DFT results

formula & space group & method & heat of formation [eV/atom] & experiment \\
\hline
Li14ZnSn & P4/mmm & r²SCAN & -0.1 & - \\
triclinic Ba$_{4}$Sr$_{2}$Sn$_{3}$Tc$_{3}$O$_{18}$ & P-1 & HSE06 & -2.2 & - \\
PrH3 & P213 & r²SCAN & -0.6 & - \\
orthorhombic CoRu & Pmma & r²SCAN & 0.2 & - \\
triclinic Bi$_{2}$IrVTe$_{6}$ & P-1 & r2SCAN+rVV10 & -0.3 & - \\
NiAl2O3(O2) & C2/c & r2SCAN+U & -2.3 & - \\
monoclinic LiMnO$_{2}$ & P2$_{1}$/c & r2SCANh & -2.2 & LiMnO2 (Pmmn): formation enthalpy = -839.4 kJ/mol, or -2.175 eV/atom (powder, 300 K) \\
ArSe2 & P6/mmm & r2SCAN+rVV10 & 0.1 & - \\
cubic Fe$_{4}$AlGeO$_{8}$ & P2$_{1}$3 & r²SCAN & -1.9 & - \\
hexagonal Sc$_{9}$B & P6$_{3}$22 & r²SCAN & 0.0 & - \\
triclinic SnSF$_{2}$ & P1 & r2SCAN+rVV10 & -1.8 & - \\
monoclinic NaBeNi$_{4}$Al$_{6}$O$_{18}$ & P2$_{1}$/m & r²SCAN & -2.3 & - \\